{"compound": "CsLiCdS2", "space_group": "P3m1", "method": "r²SCAN", "lattice parameter a [Å]": 4.250, "cell length c [Å]": 8.403, "volumetric mass density [g cm⁻³]": 3.998, "mean nearest-neighbor separation [Å]": 2.715}
{"compound": "Al7P2As3Bi2", "space_group": "R3m", "method": "SevenNet-l3i5 (machine-learned potential)", "GH [GPa]": 23.70, "modulus of elasticity (Hill average) [GPa]": 62.37, "c11 [GPa]": 90.63, "c12 [GPa]": 39.05, "c13 [GPa]": 36.90, "c33 [GPa]": 102.0}
{"compound": "V3Mo5", "space_group": "P4/mmm, no. 123", "system": "-1% biaxial strain in the (001) plane", "method": "PBEsol", "density of states N(E) averaged over approximately EF ± 0.2 eV [states/eV per atom]": 0.557, "strain energy Es [meV atom⁻¹]": 4.397, "direction-averaged in-plane stress σip (positive for tension) [GPa]": -5.140}
{"compound": "YRu2GeSi", "space_group": "I4mm, no. 107", "method": "HSE06", "bulk elastic modulus [GPa]": 156}
{"compound": "KTiF5", "space_group": "Immm, no. 71", "system": "on the lattice of KZrF5", "method": "HSEsol", "computed band-gap energy [eV]": 6.31}
{"compound": "TaIrGe", "space_group": "P-62m, no. 189", "method": "r²SCAN", "formation enthalpy [eV/atom]": -0.40}
{"compound": "BaCdIn3", "space_group": "I-4m2", "system": "+2% uniaxial strain along [100]", "method": "HISS", "volume [A^3/atom]": 29.6}
{"compound": "LaZr2Ir2", "space_group": "I4/mmm, no. 139", "system": "at 1 GPa", "method": "mBEEF", "density of states N(E) averaged over approximately EF ± 0.2 eV [states/eV per atom]": 0.675}
{"compound": "HgGeSb2", "space_group": "R-3m, no. 166", "method": "optB88-vdW", "computed band-gap energy [eV]": 0.00}
{"compound": "LaBN2", "space_group": "R-3m, no. 166", "system": "-2.25% biaxial strain in the (10-10) plane, other dimensions held", "method": "r²SCAN", "mean nearest-neighbor separation [Å]": 1.622, "smallest first-neighbour distance of boron [Å]": 1.329, "d_max from B to its first coordination shell [Å]": 1.329}
{"compound": "TaMo5", "space_group": "Cmmm, no. 65", "system": "at 15 GPa", "method": "rVV10", "density of states N(E) averaged over approximately EF ± 0.2 eV [states/eV per atom]": 0.493}
{"compound": "SrLaPd2", "space_group": "P4/mmm, no. 123", "method": "PBEsol", "formation enthalpy [eV/atom]": -0.65}
{"compound": "Mg2ZnNi", "space_group": "P4/mmm, no. 123", "method": "PBEsol", "in-plane ρ0 × λ (⊥ c) [10⁻¹⁶ Ω m²]": 9.264, "bulk resistivity × MFP, c direction [10⁻¹⁶ Ω m²]": 9.049, "Poisson's ratio (Voigt–Reuss–Hill average)": 0.300, "longitudinal sound velocity vl (polycrystalline) [km/s]": 5.125, "polycrystalline shear wave velocity [km/s]": 2.737, "Debye temperature ΘD from the average sound velocity [K]": 367.7}
{"compound": "ordered Cd0.375Zn0.625S0.75Se0.25", "space_group": "P3m1, no. 156", "method": "HSE06", "formation enthalpy [eV/atom]": -0.82}
{"compound": "CsScMnCl6", "space_group": "P312, no. 149", "method": "r2SCAN+rVV10", "maximum site-projected spin moment [μ_B]": 4.557}
{"compound": "Cd2SnO4", "space_group": "Pbam, no. 55", "method": "r²SCAN", "lattice parameter a [Å]": 5.587, "unit-cell edge length b [Å]": 9.934, "cell length c [Å]": 3.200, "volumetric mass density [g cm⁻³]": 7.621, "mean nearest-neighbor separation [Å]": 2.129, "smallest first-neighbour distance of oxygen [Å]": 2.052, "measured": "a = 5.546, b = 9.888, c = 3.193 Å (diffraction, on the paper's own axes)"}
{"compound": "ordered W0.5Mo0.5", "space_group": "P21/m, no. 11", "method": "r²SCAN", "closest interatomic contact involving tungsten [Å]": 2.733}
{"compound": "NaAgMgSiTe4", "space_group": "I-4, no. 82", "method": "r²SCAN", "remark": "without LO-TO splitting", "highest phonon wavenumber at q = 0 (without LO–TO splitting) [cm^-1]": 350}
{"compound": "CdAlBiS", "space_group": "R3m, no. 160", "method": "AK13", "hole effective mass mh* harmonically averaged over directions [m_e]": 0.181}
{"compound": "HfIn", "space_group": "P4/nmm", "method": "r²SCAN", "volumetric mass density [g cm⁻³]": 10.77, "mean nearest-neighbor separation [Å]": 3.108, "lattice parameter a [Å]": 3.143, "cell length c [Å]": 9.155, "average In-site bond length (12 nearest neighbors) [Å]": 3.211}
{"compound": "TaNbPt2Pd8", "space_group": "C2/m", "system": "+3% uniaxial strain along [100]", "method": "r²SCAN", "d_max from Pt to its first coordination shell [Å]": 2.824, "average lateral strain [%]": -1.080}
{"compound": "ordered Cd0.5Hg0.5Te", "space_group": "R3m, no. 160", "method": "HSE06", "computed band-gap energy [eV]": 0.52}
{"compound": "Hf2RhCu3", "space_group": "P4mm, no. 99", "method": "PET-OMat-S (machine-learned potential)", "remark": "without LO-TO splitting", "highest phonon wavenumber at q = 0 (without LO–TO splitting) [cm^-1]": 193}
{"compound": "Zr2TiNb6", "space_group": "Fmmm, no. 69", "system": "at 9 GPa", "method": "vdW-DF3-opt2", "volume [A^3/atom]": 17.6}